CdAs2 in I4122, (100)-plane biaxial strain: -0.8% | HLE17 | theoretical energy gap: 0.57 eV; vs experimental value: unstrained CdAs2 (I4122): band gap 1.0 eV (approximate value, crystalline)
Mn4N in Pm-3m | mTASK | theoretical energy gap: 0.00 eV
Ru7Pt in Fmm2, +2% [010] uniaxial strain | DFT (r2SCAN) | density of states N(E) averaged over approximately EF ± 0.2 eV: 0.882 states/eV per atom | E(ε) − E(0): 9.587 meV atom⁻¹ | σ (uniaxial, tension positive): 10.98 GPa
MgGa6Al in P4/mmm, at 10 GPa | OFR2 | theoretical energy gap: 0.00 eV
Bi2Ir2O7 in Fd-3m, +1.5% biaxial strain in the (111) plane | PET-OMAD-S (machine-learned potential) | E(ε) − E(0): 5.648 meV atom⁻¹ | average of the two in-plane principal stresses (tension taken as positive): 4.781 GPa
C22H14N2 in P21/c, 4.5 GPa | rVV10 (remark: without LO-TO splitting) | maximum zone-center phonon frequency (no LO-TO splitting): 3424 cm-1
RuCuAl in Imma | PET-OMat-S (machine-learned potential) | G_Hill: 80.71 GPa | E_VRH: 208.7 GPa | Poisson's ratio from the Hill-averaged bulk and shear moduli: 0.293 | longitudinal sound speed in the polycrystalline material: 5.848 km s⁻¹ | vt (polycrystal): 3.164 km s⁻¹ | Debye temperature ΘD from the average sound velocity: 445.4 K
SiAs2O7 in P63/m | DFT-PBEsol | volume per atom: 13.0 A^3/atom
Lu4AsTe3 in Cmmm | DFT (r2SCAN) | distance from tellurium to the furthest atom in its first coordination sphere: 3.224 Å
Cs2SrTe2O8 in R-3m | DD-RSH-CAM | theoretical energy gap: 7.11 eV
Zr2Zn3Al3 in Pmmm, (100)-plane biaxial strain: -1.5% | DFT (r2SCAN) | density of states N(E) averaged over approximately EF ± 0.2 eV: 0.279 states/eV per atom | E(ε) − E(0): 5.916 meV atom⁻¹ | average of the two in-plane principal stresses (tension taken as positive): -3.776 GPa
Cs3TaSeTe3 in R3m | PET-OMat-S (machine-learned potential) | formation energy: -0.93 eV per atom
Nb2PtCo3 in R-3m | r²SCAN+rVV10 (remark: doubtful: the average over energy may be far from the value at the Fermi level itself, and can even change the other way) | density of states N(E) averaged over approximately EF ± 0.2 eV: 1.378 states/eV per atom
Ti8NiCd3 in P4/mmm | DFT-PBEsol | density of states N(E) averaged over approximately EF ± 0.4 eV: 0.839 states/eV per atom | G_Hill: 47.82 GPa | E_VRH: 125.3 GPa | second-order elastic constant C11: 205.7 GPa | second-order elastic constant C12: 34.37 GPa | second-order elastic constant C13: 91.21 GPa
WC-type MoC, -2% [1-100] uniaxial strain | DFT (r2SCAN) | theoretical energy gap: 0.00 eV; vs experimental value: unstrained MoC (NaCl type, Fm-3m): band gap 0 eV (a metal, no gap)
MgScCuZn in P4/nmm | DFT (r2SCAN) | theoretical energy gap: 0.00 eV
AlSiTaO6 in P42nm | MACE-MPA-0 (machine-learned potential) | G_Hill: 139.8 GPa | E_VRH: 347.9 GPa | second-order elastic constant C11: 321.9 GPa | second-order elastic constant C12: 166.9 GPa | second-order elastic constant C13: 147.2 GPa | second-order elastic constant C33: 506.6 GPa
InGaZnO4 in R3m, (11-20)-plane biaxial strain: +1.5% | DSH | theoretical lowest direct band-gap energy E_dir: 3.919 eV; vs experimental value: unstrained InGaZnO4 (R-3m): band gap 3.5 eV (single crystal)
orthorhombic LaMnO3 | DFT (r2SCAN) | volume per atom: 12.0 A^3/atom; vs experimental value: volume 12.12 Å³/atom (diffraction)
NbPdSi in Pnma, (010)-plane biaxial strain: -2.4% | DFT (r2SCAN) | volume per atom: 14.8 A^3/atom
Ta3HfO8 in P2/c | MACE-MPA-0 (machine-learned potential) | maximum zone-centre phonon frequency ω_max of the modelled cell: 606.7 cm-1 | ΔE relative to the I4/mmm configuration: -1.862 meV atom⁻¹
Hf4Fe3Co in Pmmm | DFT-PBEsol | magnetic moment per atom: 0.12 Bohr magnetons per atom
CTe2 in P42/mnm | r²SCAN+D3(BJ) | me*: 0.59 m_0
MgZn3O4 in Pm, -1.5% uniaxial strain along [001] | HSE06@PBE | theoretical lowest direct band-gap energy E_dir: 3.120 eV; vs experimental value: MgZn3O4 (alloy, P63mc): band gap 3.83 eV (film, optical absorption)